First-principles data

- TaMoN2 (space group P-6): HSE06 calculated band gap 0.00 eV
- Au2BaSe2SiTe2 (space group C2): PBEsol mean electron mass 0.44 electron masses
- Cu2TaTi (space group P-6m2): HSE06 calculated band gap 0.00 eV
- Si5Sn (space group P3m1), +1.5% equibiaxial strain in (0001): r²SCAN strain normal to the (0001) plane -0.587 %
- Al2LaY (space group Amm2): r²SCAN resistivity at 300 K 91.6 μΩ cm
- IrKS2 (space group P3m1): TASK mean electron mass 0.56 electron masses
- Rh3NiGa2 (space group Cmmm): r²SCAN density of states within about 0.2 eV of the Fermi level 0.419 states/eV per atom, spin polarisation near the Fermi level -50.82 %, largest spin moment on one atom 1.067 μB
- NiAs-type MgSe (space group P6_3/mmc), +0.75% equibiaxial strain in (0001): PET-OMAD-S+D3(BJ) (machine-learned potential) mean lattice thermal conductivity at 300 K 5.925 W/(m K), lattice thermal conductivity across the c axis at 300 K 5.228 W/(m K), lattice thermal conductivity along the c axis at 300 K 7.321 W/(m K), mean lattice thermal conductivity at 300 K with a single isotope of each element 6.121 W/(m K)
- LiMoOsAl (space group F-43m), -1.2% biaxial strain in the (001) plane: PBEsol (remark: without LO-TO splitting) top optical phonon 483 cm⁻¹
- CoGa2 (space group P4/mmm), +2% equibiaxial strain in (110): rMGGAC density of states within about 0.2 eV of the Fermi level 0.534 states/eV per atom, mean Fermi velocity 5.351 10⁵ m/s
- Cu5Mn (space group Cmmm): LDA density of states within about 0.2 eV of the Fermi level 0.498 states/eV per atom, spin polarisation near the Fermi level -45.15 %, largest spin moment on one atom 3.413 μB
- CoMo2 (space group I4/mcm): r²SCAN lowest optical phonon at the zone centre (negative if imaginary) 92.36 cm⁻¹
- Mo4ZnAlC2 (space group P-6m2): PBEsol density of states within about 0.2 eV of the Fermi level 0.496 states/eV per atom, shear modulus (Hill average) 120.0 GPa, Young's modulus (Hill average) 301.1 GPa, elastic constant C11 356.3 GPa, elastic constant C12 99.60 GPa, elastic constant C13 154.3 GPa
- NOP (space group Cc), +3% equibiaxial strain in (001): r²SCAN lattice constant a 6.745 Å, lattice constant b 6.762 Å, lattice constant c 4.625 Å, density 2.589 g/cm³, mean distance to the nearest neighbour 1.569 Å, shortest distance from N to its first shell of neighbours 1.554 Å
- NbSi (space group P2_13): MACE-MPA-0 (machine-learned potential) energy of formation -0.54 eV per atom
- La4O4Se3 (space group Amm2), -2.4% equibiaxial strain in (010): r²SCAN lattice constant a 8.347 Å, lattice constant b 4.175 Å, lattice constant c 12.94 Å, density 6.310 g/cm³, mean distance to the nearest neighbour 2.449 Å, shortest distance from O to its first shell of neighbours 2.349 Å [expt.: La4O4Se3 (Amm2): a = 8.579, b = 4.094, c = 13.165 Å (298 K, diffraction, on the paper's own axes); unstrained La4O4Se3 (Amm2): density = 6.1 g/cm³ (single crystal, X-ray diffraction)]
- Au3MgMo2 (space group P4/mmm): SevenNet-l3i5 (machine-learned potential) energy of formation 0.05 eV per atom
- AlPtTa (space group I4mm): HSE06 energy of formation -0.81 eV per atom
- FeZn2 (space group Cmcm): PBEsol+SOC density of states within about 0.2 eV of the Fermi level 0.408 states/eV per atom, largest spin moment on one atom 2.344 μB, largest orbital moment on one atom, in size 0.060 μB
- Cd4Hg4S7Se (space group P3m1): Stillinger-Weber (force field) elastic constant C44 28.09 GPa, Poisson's ratio (Hill average) 0.290, longitudinal speed of sound in a polycrystal 4.059 km/s, transverse speed of sound in a polycrystal 2.207 km/s, elastic Debye temperature 249.7 K
- Al2BLaOs2 (space group P4/mmm): MS-PBEl energy of formation -0.50 eV per atom
- ordered AgTe0.5S0.5 (space group Cmc2_1): OFR2 density of states within about 0.2 eV of the Fermi level 0.139 states/eV per atom
- GeSiTiW (space group Pmm2): PET-OMAD-S (machine-learned potential) volume 14.9 Å³ per atom
- Sc2H2IBr3 (space group P3m1): PET-MAD-S 1.6+D3(BJ) (machine-learned potential) elastic constant C44 9.08 GPa, Poisson's ratio (Hill average) 0.237